4H-Ag [P63/mmc] by MACE-MPA-0 (machine-learned potential) → average volume per atom 18.0 Å^3/atom; vs measured: volume 18.04 Å³/atom (diffraction)
LuYOsAu intermetallic [F$\bar{4}$3m, #216] by DFT-PBE → formation energy from the elements -0.50 eV per atom
tin tungsten oxide SnWO$_{5}$ [Pm, #6] by DFT (LDA) (remark: doubtful: the gap is so narrow that the bands may be inverted) → hole effective mass (harmonic mean over directions) 1.944 m₀
α-GeTe [R3m], +1.2% uniaxial strain along [0001] by RPBE → ΔE vs. the undeformed cell 0.110 meV per atom, σ$_{uniaxial}$ (tensile > 0) 0.223 GPa